DFT results

compound & space group & system & theory & V/N [Å³ per atom] & observed \\
\hline
C7H6N4S & P-1 & at 1.5 GPa & DFT (LDA) & 9.1 & C7H6N4S (P-1) at ambient pressure: volume = 11.13 Å³/atom (100 K, diffraction) \\
Ba4PbO5 & I4/m & - & rSCAN & 20.4 & - \\
TlAuCdS2 & P2/c & - & DFT-PBEsol & 24.7 & - \\
Sn4CGe3 & P3m1 & - & PET-OMat-S (machine-learned potential) & 26.4 & - \\
Ta5CN4 & R-3m & under 4.5 GPa pressure & DFT-HSE06 & 10.5 & - \\
Nb2Ru3 & I4/mmm & - & DFT-r2SCAN & 15.6 & - \\
SnGeSe & P4/nmm & - & PET-MAD-S 1.6 (machine-learned potential) & 24.9 & - \\
BaMoSe3 & P6_3/mmc & under 2 GPa pressure & MS1 & 25.4 & - \\
RbCo3O6 & C2/m & -2% (010) biaxial strain & SevenNet-l3i5 (machine-learned potential) & 13.6 & - \\
MgHgTe2 & Amm2 & - & DFT (LDA) & 33.3 & - \\
ZnSe & - & - & MACE-MPA-0+D3(BJ) (machine-learned potential) & 22.8 & volume = 22.76 Å³/atom (diffraction) \\
Au3Cu2 & P-3m1 & - & MACE-MPA-0 (machine-learned potential) & 17.1 & - \\